Simulation summary

BEEF-vdW run on NbTiPtSe6 (P3m1) finished: mean density of states in a window of roughly ±0.2 eV centred on EF = 0.378 states/eV per atom
SG4 run on Mg5PdSn (P4/mmm) finished: mean density of states in a window of roughly ±0.2 eV centred on EF = 0.278 states/eV per atom, GH = 32.87 GPa, modulus of elasticity (Hill average) = 82.15 GPa, C11 = 105.4 GPa, C12 = 17.41 GPa, C13 = 41.22 GPa
DFT-LDA run on Heusler ScCo2Sn, +3% biaxial strain in the (001) plane finished: mean density of states in a window of roughly ±0.2 eV centred on EF = 0.538 states/eV per atom, mean magnitude of the group velocity on the Fermi surface = 3.158 10⁵ m/s, spin polarisation in the vicinity of the Fermi level = 49.19 %, maximum site-projected spin moment = 0.598 μ_B [observed: unstrained ScCo2Sn (Fm-3m): ordered moment 0.55 μB (for Co, magnetization at 5 K)]
DFT (PBEsol) run on In2Ga2N3As (Pmm2), +2.4% biaxial strain in the (010) plane finished: mean density of states in a window of roughly ±0.2 eV centred on EF = 0.137 states/eV per atom, total energy per atom referenced to zero strain = 12.07 meV/atom, mean biaxial stress (tension positive) = 4.841 GPa
SCAN run on Zr2RuRh (Fm-3m) finished: mean density of states in a window of roughly ±0.2 eV centred on EF = 0.732 states/eV per atom, mean magnitude of the group velocity on the Fermi surface = 4.036 10⁵ m/s
TPSS run on YNi2Ge (R-3m) finished: mean density of states in a window of roughly ±0.2 eV centred on EF = 0.633 states/eV per atom, mean magnitude of the group velocity on the Fermi surface = 5.085 10⁵ m/s
OFR2 run on LaIrRh (Imma) finished: mean density of states in a window of roughly ±0.2 eV centred on EF = 0.546 states/eV per atom
HSE06 hybrid DFT run on VHfCN (I-4m2) finished: mean density of states in a window of roughly ±0.2 eV centred on EF = 0.311 states/eV per atom